Compound, Symmetry, Case, Functional, Remark, Result, observed
orthorhombic BaO3Ti, Amm2, +1% (010) biaxial strain, DFT-r2SCAN, -, calculated band gap 2.69 eV, "unstrained BaO3Ti (tetragonal, P4mm): band gap 3.3 eV"
ordered MoS1.5Se0.5, -, ultrathin sheet, DFT (LDA), doubtful, ionisation energy 6.19 eV, -
Ca2N, R-3m, -, optB88-vdW, -, E_form -0.97 eV per atom, -
cubic HgTe, F-43m, -, PBE+D3, doubtful: it includes the strain energy of another functional's geometry, total-energy difference E − E_P3121 7.90 meV atom⁻¹, -
NiAl6, I4/mmm, -, DFT-PBE, -, calculated band gap 0.00 eV, -
tetragonal C2CrMo, P4/mmm, in the unit cell of CrTaC2, PET-OMat-S (machine-learned potential), -, elastic modulus C44 97.03 GPa, -
monoclinic Mg5S5SeZn, P2, -, DFT (LDA), -, mean atomic volume 22.3 A^3/atom, -
trigonal CaP2Zn2, P-3m1, -, DFT-PBEsol, -, direction-averaged hole mass mh (harmonic mean) 0.216 m0, -
orthorhombic Ga4Pt, Ccce, -, DFT-r2SCAN, doubtful: this method may have relaxed the cell to another structure than the given one, density of states N(E) averaged over approximately EF ± 0.2 eV 0.349 states/eV per atom, -
InGaAl2O6, Cm, -3% uniaxial strain along [100], DFT-PBEsol, -, mean atomic volume 10.7 A^3/atom, -
FeCoPd2, Pmmm, -, SevenNet-0 (machine-learned potential), -, mean atomic volume 13.6 A^3/atom, -
tetragonal Ba2O9PbZr3, P4/mmm, -, MACE-MPA-0 (machine-learned potential), -, elastic modulus C44 67.33 GPa; Poisson's ratio (Hill) 0.280; polycrystalline longitudinal sound velocity 6.312 km/s; transverse acoustic velocity vT in polycrystalline form 3.490 km/s; Debye temperature from elastic constants 466.7 K, -
orthorhombic CaGa2S4, Cccm, "ε_[100] = -0.75%, uniaxial", DFT-PBEsol, -, maximum distance from Ca to its first-shell neighbors 3.006 angstrom; mean lateral strain ε_lat 0.171 %, -
tetragonal AgGa2Hf, P4/mmm, -1.5% (001) biaxial strain, DFT-PBE, -, density of states N(E) averaged over approximately EF ± 0.2 eV 0.329 states/eV per atom; average band velocity magnitude at EF 7.085 10⁵ m/s; average in-plane stress (tensile positive) -2.759 GPa, -
orthorhombic CoNi2Si6, Immm, -1.5% (001) biaxial strain, GFN1-xTB (tight binding), -, energy relative to the unstrained structure 2.824 meV atom⁻¹; average in-plane stress (tensile positive) -2.330 GPa, -
trigonal Cd6S5Te, P3m1, -0.75% (0001) biaxial strain, Stillinger-Weber (force field), -, mean atomic volume 25.9 A^3/atom, -
tetragonal CoFe3NiPt, P4mm, +1% (001) biaxial strain, DFT-PBEsol, -, density of states N(E) averaged over approximately EF ± 0.2 eV 0.972 states/eV per atom; spin polarisation near the Fermi level -65.01 %; largest atomic spin magnetic moment 2.783 Bohr magnetons; energy relative to the unstrained structure 1.098 meV atom⁻¹; average in-plane stress (tensile positive) 1.519 GPa, -
triclinic BH8O7Rb, P-1, -, PBE+D3(BJ), doubtful, electron effective mass m* 2.29 m0, -
trigonal Cr2MnSb3, P-3m1, -1% (0001) biaxial strain, DFT-PBEsol, -, lattice constant a 3.925 angstrom; length of lattice vector c 16.95 angstrom; density 7.698 g cm⁻³; average nearest-neighbor distance 2.666 angstrom; d_min(Sb–first shell) 2.652 angstrom; maximum distance from Sb to its first-shell neighbors 2.686 angstrom, -
rhombohedral Al7Mo6, R-3m, "uniaxially strained by +1.6% along [11-20], zero transverse strain", SevenNet-0 (machine-learned potential), -, energy relative to the unstrained structure 0.760 meV atom⁻¹; uniaxial stress (tension positive) 2.591 GPa, -
orthorhombic CGeSn2, I212121, +3.6% (001) biaxial strain, DFT-PBEsol, -, lattice constant a 5.756 angstrom; lattice parameter b 5.915 angstrom; length of lattice vector c 10.04 angstrom; density 6.255 g cm⁻³; average nearest-neighbor distance 2.267 angstrom; d_min(Sn–first shell) 2.236 angstrom, -
orthorhombic Co7Fe2MnPt2, Pmm2, "+4.5% shear, axes [100] and [010]", DFT-PBE, -, density of states N(E) averaged over approximately EF ± 0.4 eV 1.115 states/eV per atom; spin polarisation near the Fermi level -47.23 %; largest atomic spin magnetic moment 3.291 Bohr magnetons; energy relative to the unstrained structure 9.025 meV atom⁻¹; shear stress component 5.143 GPa, -
trigonal CWZr, P3m1, -, MS2, -, density of states N(E) averaged over approximately EF ± 0.2 eV 0.435 states/eV per atom; average band velocity magnitude at EF 2.083 10⁵ m/s, -
tetragonal BeO4Te, I-4, "+3.6% shear, axes [100] and [001]", DFT-PBEsol, -, static dielectric constant ε0 5.6, -
InSbSe3, -, ultrathin sheet, SevenNet-l3i5 (machine-learned potential), without LO-TO splitting, highest optical phonon frequency at Γ 206 cm⁻¹, -
monoclinic CoPd2PtSi4, Pm, -, PET-OMat-S (machine-learned potential), -, E_form -0.56 eV per atom, -
orthorhombic FeSe2, -, -, DFT-PBEsol, -, E_form -0.46 eV per atom, "formation enthalpy -108.7 kJ/mol (powder, 298.15 K, assessed thermochemical data)"
rhombohedral ordered Mg0.5Zn0.5O, R-3m, "ε_[0001] = +4.5%, uniaxial", DFT-PBE, -, lowest zone-centre optic mode frequency (negative when imaginary) 127.5 cm⁻¹; mean high-frequency relative permittivity 4.160, -
cubic CsI, Fm-3m, -3% (001) biaxial strain, DFT-PBEsol, -, mean atomic volume 52.9 A^3/atom, unstrained CsI (Pm-3m): volume 47.62 Å³/atom (diffraction)
NiCo2Te4, Fd-3m, -, PET-OMat-S (machine-learned potential), -, bulk modulus 86 GPa, -
hexagonal AgAlCu2, P-6m2, -, EAM (force field), -, bulk modulus 105 GPa, -
monoclinic C5GeSi4Sn2, Pm, -, DFT-PBEsol, -, mean atomic volume 13.2 A^3/atom, -